Calculated properties

Q: What does HISS give for ZnBAlS4 (I-4)?
A: The theoretical smallest direct gap is 4.528 eV.

Task: estimate the r²SCAN-L result for CuSnS3 (copper tin sulfide) (R-3).
Answer: theoretical band gap 0.00 eV

Task: estimate the RPA@r²SCAN result for Ni2In2Sb (nickel indium antimonide) (P-3m1).
Answer: energy of formation -0.13 eV per atom

Task: estimate the MS0 result for intermetallic Pt3Ni2Au (P4/mmm) (remark: doubtful).
Answer: volume 13.8 Å³ per atom

Q: What does rVV10 give for ZrW5N6 (zirconium tungsten nitride) (P-3m1)?
A: The theoretical band gap is 0.00 eV.

Task: estimate the r2SCAN result for ZnAl2GeO6 (R3).
Answer: static permittivity 12.1

Q: What does PET-MAD-S 1.6 (machine-learned potential) give for intermetallic NbTaMo4 (Cmmm)?
A: The bulk modulus is 174 GPa.

Task: estimate the MACE-MPA-0+D3(BJ) (machine-learned potential) result for Sn3SSe5 (R3) ([1-100]–[11-20] shear strain: +3.6%).
Answer: lowest optical phonon at the zone centre (negative if imaginary) 59.50 cm⁻¹

Q: What does MACE-MPA-0+D3(BJ) (machine-learned potential) give for Y3Sc2InN6 (yttrium scandium indium nitride) (C2/m)?
A: The volume is 13.1 Å³ per atom.

Q: What does PBEsol give for Mo2Ge3 (molybdenum germanide) (I4/mmm)?
A: The resistivity times mean free path, ρλ (in the basal plane) is 10.26 10⁻¹⁶ Ω m², the resistivity times mean free path, ρλ (along c) is 14.61 10⁻¹⁶ Ω m², the Poisson's ratio (Hill average) is 0.323, the longitudinal speed of sound in a polycrystal is 5.583 km/s, the transverse speed of sound in a polycrystal is 2.853 km/s and the elastic Debye temperature is 387.1 K.

Q: What does rVV10 give for SnTi2Te6 (tin titanium telluride) (P-31m)?
A: The lowest optical phonon at the zone centre (negative if imaginary) is 36.02 cm⁻¹.

Q: What does GW (G0W0 from r²SCAN) give for Au3PSe4 (Pmn21)?
A: The theoretical smallest direct gap is 1.140 eV.

Task: estimate the PBEsol result for CaAgAs (calcium silver arsenide) (I4/mmm) (fixed CaLiAs cell) (remark: without LO-TO splitting).
Answer: top optical phonon 207 cm⁻¹

Q: What does r2SCAN give for Cd2MgBeS2Se2 (Pm)?
A: The density is 4.278 g/cm³, the mean distance to the nearest neighbour is 2.334 Å, the lattice constant a is 6.634 Å, the lattice constant b is 4.026 Å, the lattice constant c is 6.980 Å and the β of the conventional cell is 90.53 °.

Q: What does PET-MAD-S 1.6 (machine-learned potential) give for intermetallic MgZrIn6 (P4/mmm)?
A: The elastic constant C44 is 19.79 GPa, the Poisson's ratio (Hill average) is 0.337, the longitudinal speed of sound in a polycrystal is 3.333 km/s, the transverse speed of sound in a polycrystal is 1.651 km/s and the elastic Debye temperature is 194.3 K.

Task: estimate the r²SCAN+rVV10 result for intermetallic AuZnAl4 (I4_1/amd).
Answer: energy of formation -0.22 eV per atom

Q: What does HSE06 give for LuOsSi3 (lutetium osmium silicide) (I4mm)?
A: The volume is 16.8 Å³ per atom.

Experimentally, In0.75Ga0.25As (alloy, F-43m) has a band gap of 0.57 eV (12 K, band-to-band photoluminescence peak).
Task: estimate the LDA result for GaIn3As4 (gallium indium arsenide) (P-3m1).
Answer: theoretical band gap 0.00 eV

As measured, unstrained ZrSi (Cmcm) has a volume of 17.49 Å³/atom (diffraction).
Q: What does r²SCAN+SOC give for beta-ZrSi (Cmcm) (uniaxial strain ε = +2.4% along [010])?
A: The volume is 17.9 Å³ per atom.

Q: What does PET-MAD-S 1.6 (machine-learned potential) give for intermetallic Cd5Cu (P-3m1)?
A: The lowest optical phonon at the zone centre (negative if imaginary) is 23.56 cm⁻¹.

Q: What does r2SCAN give for Ta2NbCN2 (Ama2) (on the lattice of Ta2VCN2)?
A: The mean distance to the nearest neighbour is 2.054 Å and the mean distance from the Nb site to its 6 nearest neighbours is 2.134 Å.

Task: estimate the optPBE-vdW result for KF2 (potassium fluoride) (R-3m).
Answer: theoretical band gap 1.38 eV

Task: estimate the r2SCAN result for Pb2GeSe2Te (P3m1).
Answer: lowest optical phonon at the zone centre (negative if imaginary) 37.37 cm⁻¹

Measurements on SrO (Fm-3m) find a volume of 14.99 Å³/atom (diffraction).
Task: estimate the TM result for SrO (strontium oxide) (P6_3/mmc) (initial structure: P63/mmc).
Answer: volume 20.4 Å³ per atom